First-principles data

Mo1 O6 Si1 Sr1 [No. 7]
functional: DFT (r2SCAN)
formation energy per atom: -2.72 eV atom⁻¹

BiSe3 [P-31m]
functional: r²SCAN+D4
formation energy per atom: -0.06 eV atom⁻¹

InTaS4 [P4122]
functional: r²SCAN+rVV10
formation energy per atom: -0.81 eV atom⁻¹

TiSn3Sb5 [Pm]
functional: DFT-PBEsol
formation energy per atom: -0.13 eV atom⁻¹

Nb1 O5 Ru1 [No. 9]
functional: r²SCAN+rVV10
formation energy per atom: -1.97 eV atom⁻¹

In [No. 191], spin-paired calculation
functional: DFT (r2SCAN)
formation energy per atom: 0.01 eV atom⁻¹

NbO2F [Cmcm]
functional: DFT (r2SCAN)
formation energy per atom: -2.97 eV atom⁻¹

Ca1 Ni3 Se4 [No. 44]
functional: DFT (r2SCAN)
formation energy per atom: -0.80 eV atom⁻¹

NiAs-type CoSe [No. 194]
functional: DFT (r2SCAN)
formation energy per atom: -0.22 eV atom⁻¹
expt.: formation enthalpy = -14.6 kcal/mol (298 K)

FeSi-type PtGa
functional: DFT (r2SCAN)
formation energy per atom: -0.68 eV atom⁻¹
expt.: formation enthalpy = -114.6 kJ/mol (298 K, direct synthesis calorimetry)

O3 Y2 [No. 132]
functional: DFT (r2SCAN)
formation energy per atom: -3.51 eV atom⁻¹
expt.: O3 Y2 (cubic, Ia-3): formation enthalpy = -1905 kJ/mol (thermochemical tables)

Fe3 Mo1 Sc2 [No. 194]
functional: DFT (r2SCAN)
formation energy per atom: -0.04 eV atom⁻¹

C38-type MnAlGe
functional: DFT (r2SCAN)
formation energy per atom: -0.19 eV atom⁻¹

Al8 Gd1 O16 Sr3 [No. 4]
functional: DFT (r2SCAN)
formation energy per atom: -3.26 eV atom⁻¹

CaCu5-type YFe5 [P6/mmm]
functional: DFT (r2SCAN)
formation energy per atom: 0.01 eV atom⁻¹

Co3 Lu2 Ni1 Tl2 [No. 25]
functional: DFT (r2SCAN)
formation energy per atom: -0.18 eV atom⁻¹

Fe2 Li1 Rh4 Sn3 Ti2 [No. 139]
functional: DFT (r2SCAN)
formation energy per atom: -0.52 eV atom⁻¹

Ni9N [C2/m]
functional: DFT (r2SCAN)
formation energy per atom: 0.05 eV atom⁻¹

Ba2 Sb2 Te5 [No. 14]
functional: DFT (r2SCAN)
formation energy per atom: -0.99 eV atom⁻¹

Ge1 Hg1 K1 Na1 [No. 11]
functional: r²SCAN+rVV10
formation energy per atom: -0.20 eV atom⁻¹

Hg2 O1 S1 [No. 3]
functional: r²SCAN+rVV10
formation energy per atom: -0.50 eV atom⁻¹

O5 Sn1 Sr4 [No. 2]
functional: DFT (r2SCAN)
formation energy per atom: -2.60 eV atom⁻¹

Ga1 Hf1 [No. 63], spin-paired calculation
functional: DFT (r2SCAN)
formation energy per atom: -0.60 eV atom⁻¹

Mn7 Zr6 [No. 12]
functional: DFT (r2SCAN)
formation energy per atom: -0.10 eV atom⁻¹

La3CuO5 [P-1]
functional: DFT (r2SCAN)
formation energy per atom: -3.13 eV atom⁻¹

Ga2 Mg2 O5 [No. 10]
functional: DFT (r2SCAN)
formation energy per atom: -2.49 eV atom⁻¹

Ag2 In1 Zn1 [No. 63]
functional: r²SCAN+rVV10
formation energy per atom: -0.03 eV atom⁻¹

Al1 O4 V2 [No. 141]
functional: r²SCAN+U
formation energy per atom: -2.77 eV atom⁻¹

Hg1 Te1 [No. 62]
functional: rev-vdW-DF2
formation energy per atom: -0.01 eV atom⁻¹
expt.: Hg1 Te1 (F-43m): formation enthalpy = -33.9 kJ/mol, or -0.176 eV/atom (298 K)

S1 Se2 Tl6 [No. 148]
functional: HSE06+D3
formation energy per atom: -0.34 eV atom⁻¹

S5 Sb1 Sc1 Sn1 [No. 11]
functional: r²SCAN+rVV10
formation energy per atom: -0.96 eV atom⁻¹

Cs3AgO [P63/mmc]
functional: DFT (r2SCAN)
formation energy per atom: -0.68 eV atom⁻¹